| compound | space group | method | result | lab value |
|---|---|---|---|---|
| Ag<sub>2</sub>PbGaF<sub>8</sub> | P2/m | DFT (r2SCAN) | Curie Weiss temperature 275 K | - |
| MnRu<sub>2</sub>Zn | P4/mmm | DFT (r2SCAN) | absorption of a small sphere in water (400 to 700 nm) 12 μm²/μm³; absorption of a small sphere in water (700 to 1350 nm) 3.2 μm²/μm³ | - |
| Ca<sub>2</sub>In<sub>5</sub>Sn | Pbam | DFT (r2SCAN) | interband ε2 (0.5 eV) 85; interband ε2 (0.75 eV) 44; interband ε2 (1 eV) 61; interband ε2 (1.25 eV) 42; interband ε2 (1.5 eV) 27; interband ε2 (2 eV) 15 | - |
| C<sub>6</sub>H<sub>4</sub>CuN<sub>4</sub>O<sub>2</sub> | P2<sub>1</sub>/c | r²SCAN+rVV10 | nearest neighbours (C–H) 1.08 Å; nearest neighbours (N–N) 1.15 Å; nearest neighbours (C–O) 1.24 Å; nearest neighbours (C–N) 1.34 Å; nearest neighbours (C–C) 1.38 Å; nearest neighbours (Cu–O) 1.95 Å | - |
| Ca<sub>2</sub>RhSn<sub>8</sub> | P4/mmm | DFT (r2SCAN) | elastic constant (C11) 92.3 GPa; elastic constant (C12) 45.9 GPa; elastic constant (C13) 41.9 GPa; elastic constant (C33) 92.6 GPa; elastic constant (C44) 25.9 GPa; elastic constant (C66) 33.1 GPa | - |
| Ba2Pd5Sn4 | Fmmm | DFT (r2SCAN) | states at the Fermi level 0.59 per eV per atom | - |
| Na<sub>2</sub>SnGeO<sub>5</sub> | P4/nmm | DFT (r2SCAN) | electrons per atom (filled shells, Sn 5s) 0.7; band centre from the valence band top (filled shells, Sn 5s) -6.02 eV; electrons per atom (filled shells, Sn 5p) 0.9; band centre from the valence band top (filled shells, Sn 5p) -3.27 eV; electrons per atom (filled shells, Ge 4s) 0.5; band centre from the valence band top (filled shells, Ge 4s) -6.98 eV | - |
| BaRhH<sub>3</sub> | C222<sub>1</sub> | DFT (r2SCAN) | electron density of states mass 1.0 m_e; effective density of conduction states at 300 K 2.6e+19 per cm³; distance to the next conduction band 0.38 eV; hole mass 0.86 m_e; hole density of states mass 3.0 m_e; effective density of valence states at 300 K 1.3e+20 per cm³ | - |
| ordered LaGa<sub>0.5</sub>Al<sub>1.5</sub> | Fmmm | DFT (r2SCAN) | unscreened plasma energy of free electrons 3.52 eV; least unscreened plasma energy over polarisations 2.93 eV; lowest plasmon 12.63 eV; sunlight absorbed by an opaque piece 50 %; daylight through a 10 nm film 27 %; width of hyperbolic range 0.00 eV | - |
| KCaScBr<sub>6</sub> | P-31c | hybrid DFT (HSE06) | computed band gap 4.82 eV | - |
| Cs<sub>2</sub>TaNiSe<sub>4</sub> | C2/c | r²SCAN+rVV10 | other spins edge below the valence band top 0.31 eV; other spins edge above the conduction band bottom 1.05 eV | - |
| BiNbO4 | P-1 | hybrid DFT (HSE06) | computed least direct gap 3.85 eV; computed band gap with spin-orbit coupling 3.68 eV; computed least direct gap with spin-orbit coupling 3.70 eV | band gap 3.36 eV (powder, diffuse reflectance), optical gap 3.36 eV (at an unstated temperature, by diffuse reflectance, on a polycrystal) |
| NH<sub>4</sub>CuCl<sub>3</sub> | P-4m2 | r²SCAN+U | mean Bader basin volume (N) 14.2 Å³; mean Bader basin volume (H) 2.8 Å³; mean Bader basin volume (Cu) 10.5 Å³; mean Bader basin volume (Cl) 26.0 Å³ | - |
| SiCl<sub>3</sub>F | Pnma | r²SCAN+rVV10 | volume 26.1 Å³/atom | - |
| KIn<sub>5</sub>Br<sub>6</sub> | C2/m | r²SCAN+rVV10 shifted to the HSE06 gap | refractive index at 589 nm (at 51° from a) 2.60; refractive index at 589 nm (along b) 2.61; refractive index at 589 nm (at 31° from c) 2.63 | - |
| CaWBO5 | C2/c | r²SCAN+U | volume 10.9 Å³/atom | - |